DFT results

## MoAs2 (space group C2/m), -1% biaxial strain in the (010) plane
r²SCAN results
average volume per atom: 16.8 Å3/atom
measured: unstrained MoAs2 (C2): volume = 16.77 Å³/atom (diffraction)

## Ge2H4O2SSe (space group Pc)
r²SCAN+rVV10 results
average volume per atom: 14.3 Å3/atom

## GaSH (space group Amm2)
HSE06+D3 results
average volume per atom: 20.0 Å3/atom

## BiVAs2 (space group R3m)
rev-vdW-DF2 results
average volume per atom: 20.8 Å3/atom

## AgCN (space group R3m), +1% biaxial strain in the (11-20) plane
PET-OMAD-S+D3(BJ) (machine-learned potential) results
remark: doubtful: it relaxed to a cell whose proportions differ from the given one's by over 8%
average volume per atom: 16.1 Å3/atom

## Sn7S6Te (space group R-3m)
PBEsol results
average volume per atom: 24.6 Å3/atom

## AuAg (space group Pm-3m)
BEEF-vdW results
average volume per atom: 18.8 Å3/atom

## GeC (space group P3m1)
GFN1-xTB (tight binding) results
average volume per atom: 12.4 Å3/atom

## CsPtF6 (space group R-3m)
WC results
average volume per atom: 16.8 Å3/atom

## Gd2B3C2 (space group Cmmm), +1.5% [001] uniaxial strain
PBEsol results
average volume per atom: 12.2 Å3/atom

## Ti3VO8 (space group Immm)
PET-OMat-S (machine-learned potential) results
average volume per atom: 10.6 Å3/atom

## CH4N2Se (space group P-421m)
rVV10 results
average volume per atom: 13.6 Å3/atom